Q: What does PBEsol give for BiNbO4 [C2/c] (-0.75% biaxial strain in the (010) plane)?
A: The calculated bandgap is 2.49 eV.
As measured, BiNbO4 (Pnna) has an optical gap of 3.08 eV (at an unstated temperature, by diffuse reflectance, on a polycrystal).

Task: estimate the PBEsol result for hexagonal Ga$_2$GdLaNi$_4$ [P-6m2, No. 187].
Answer: density of states within about 0.2 eV of the Fermi energy 0.641 states/eV per atom, spin polarization near E$_F$ 0.58 %, Voigt–Reuss–Hill shear modulus 38.06 GPa, polycrystalline Young's modulus (Hill) 100.5 GPa, C$_{11}$ 187.1 GPa and C$_{12}$ 84.09 GPa

Task: estimate the PBEsol+DMFT result for monoclinic Mo$_3$SSe$_7$Ti [Pm, No. 6].
Answer: long-time d-shell moment in the paramagnet (maximum over sites) 0.253 μ_B, maximum instantaneous local moment of a d shell 1.784 μ_B and quasi-particle mass in units of the bare band mass 1.130

Task: estimate the MACE-MPA-0 (machine-learned potential) result for tetragonal AuCaMgSi$_2$ [I-4m2, No. 119] (at the lattice parameters of SrMgAuSi$_2$).
Answer: compression modulus 52 GPa

Task: estimate the r2SCAN result for tetragonal AlMo$_5$W$_4$ [P4/mmm, No. 123] (at the lattice parameters of Ta$_5$W$_4$Al).
Answer: C$_{33}$ 282.1 GPa, C$_{44}$ 72.94 GPa, polycrystalline Poisson's ratio ν (Hill average) 0.305, polycrystalline longitudinal sound velocity 4.989 km/s, shear sound speed (polycrystalline) 2.642 km/s and θ$_D$ from elastic constants 343.4 K

Task: estimate the OFR2 result for rhombohedral Br$_6$In$_2$KSc [R3, No. 146] (remark: doubtful: it includes the strain energy of another functional's geometry).
Answer: formation energy per atom -1.51 eV atom⁻¹

Task: estimate the HSE06 result for monoclinic Hf$_2$OZr [Cc, No. 9] ((001) biaxial strain, ε = -0.5%).
Answer: density of states within about 0.2 eV of the Fermi energy 0.216 states/eV per atom, strain energy 0.835 meV atom⁻¹ and mean in-plane stress σ$_∥$ (positive = tensile) -1.562 GPa

Task: estimate the optB88-vdW result for Sc5BiSe4 [Immm] (-0.5% biaxial strain in the (001) plane).
Answer: calculated bandgap 0.00 eV

Q: What does HSE06 give for orthorhombic CoRuSi$_2$Zr [F222, No. 22]?
A: The formation energy per atom is -0.81 eV atom⁻¹.

Q: What does r²SCAN-L give for cubic CoLiSiZr [F-43m, No. 216]?
A: The harmonic mean of the directional hole effective masses is 1.242 mₑ.

Q: What does SevenNet-l3i5 (machine-learned potential) give for BaCdSn2O6 [R32]?
A: The lowest optical phonon frequency at Γ (imaginary shown as negative) is -106.5 cm-1.

Task: estimate the r2SCAN result for Sr3Ca3As4N2 [P-62m].
Answer: formation energy per atom -0.92 eV atom⁻¹

Q: What does PET-OMat-S (machine-learned potential) give for cubic La$_6$LuSe$_8$ [Fm-3m, No. 225] (remark: without LO-TO splitting)?
A: The ω$_{max}$(Γ) is 180 cm-1.

Task: estimate the SCAN result for PdIn [Pm-3m].
Answer: density of states within about 0.2 eV of the Fermi energy 0.309 states/eV per atom and average Fermi velocity 11.15 10⁵ m/s

Task: estimate the r2SCAN result for orthorhombic BaISe [Immm, No. 71] (remark: doubtful).
Answer: harmonic mean of the directional hole effective masses 2.446 mₑ

Q: What does PBEsol give for tetragonal Se$_5$SnZn$_4$ [I-4m2, No. 119] (remark: doubtful)?
A: The harmonic mean of the directional hole effective masses is 0.729 mₑ.

Task: estimate the r2SCAN result for orthorhombic MoTa$_6$W [Cmmm, No. 65].
Answer: calculated bandgap 0.00 eV

Task: estimate the HSE06+D3(BJ) result for Hf2PtS4Se2 [Cm].
Answer: calculated lowest direct band-gap energy E$_{dir}$ 1.744 eV

Task: estimate the BEEF-vdW result for La4Si2O [I4/mmm].
Answer: density of states within about 0.2 eV of the Fermi energy 1.051 states/eV per atom

Q: What does DD-PBE0 give for orthorhombic BrClNa$_6$O$_2$ [Cmmm, No. 65]?
A: The calculated bandgap is 4.82 eV.

Task: estimate the r²SCAN+rVV10 result for rhombohedral AsHSr [R3m, No. 160] ((0001) biaxial strain, ε = -0.75%).
Answer: harmonic mean of the directional hole effective masses 0.283 mₑ, median of the optical transition energies 4.513 eV, strain energy 0.667 meV atom⁻¹ and mean in-plane stress σ$_∥$ (positive = tensile) -0.595 GPa

Task: estimate the PBEsol result for KGaBr6 [P1] (-3% uniaxial strain along [001], other dimensions held).
Answer: harmonic mean of the directional hole effective masses 2.147 mₑ

Q: What does r2SCAN give for tetragonal Al$_4$CdIn$_2$La [P4/mmm, No. 123] (-1.5% axial strain in the [110] direction)?
A: The lattice constant a is 4.778 Å, the length of lattice vector c is 8.104 Å, the crystallographic density D$_x$ is 5.287 g/cc, the average nearest-neighbor distance is 2.839 Å, the smallest first-neighbour distance of lanthanum is 3.595 Å and the distance from lanthanum to the furthest atom in its first coordination sphere is 4.052 Å.

Task: estimate the optB88-vdW+SOC result for monoclinic Cu$_5$Rh [P2/m, No. 10].
Answer: magnetization M 0.02 μ_B/atom

Q: What does SOGGA11 give for tetragonal Mo$_4$N$_4$Zr [I4/m, No. 87]?
A: The volume per atom is 10.9 A^3/atom.

Q: What does MACE-MPA-0+D3(BJ) (machine-learned potential) give for monoclinic Mg$_2$O$_4$S [P2/c, No. 13]?
A: The volume per atom is 14.6 A^3/atom.

Q: What does r2SCAN give for scheelite-type LuVO4 [I41/a] (+2.25% shear strain between [001] and [100])?
A: The harmonic mean of the directional hole effective masses is 2.108 mₑ, the strain energy is 1.193 meV atom⁻¹ and the shear stress is 1.431 GPa.

Task: estimate the HSE06 result for cubic ZrB$_{12}$ (zirconium dodecaboride) [Fm-3m, No. 225] ((111) biaxial strain, ε = -1.2%).
Answer: calculated bandgap 0.00 eV
As measured, unstrained ZrB12 (Fm-3m) has a band gap of 0 eV (a metal, no gap).

Task: estimate the r2SCAN result for trigonal In$_2$Ni$_3$ [P-3m1, No. 164] (at the lattice parameters of Au$_3$In$_2$).
Answer: average nearest-neighbor distance 2.613 Å and mean first-shell distance at the Ni site 2.810 Å

Task: estimate the EAM (force field) result for orthorhombic AgCu$_4$Pt$_3$ [Pmm2, No. 25] (-2% axial strain in the [010] direction).
Answer: strain energy 0.985 meV atom⁻¹ and σ (uniaxial, tension positive) -1.114 GPa

Task: estimate the r²SCAN+rVV10 result for gamma-molybdenum monocarbide (shear strain of +5.4% between the [0001] and [11-20] directions).
Answer: density of states within about 0.2 eV of the Fermi energy 0.205 states/eV per atom, average Fermi velocity 5.730 10⁵ m/s, strain energy 25.18 meV atom⁻¹ and shear stress 14.38 GPa

Task: estimate the RPA@r²SCAN result for tetragonal NiSi$_2$V$_5$ [P-4m2, No. 115].
Answer: formation energy per atom -0.39 eV atom⁻¹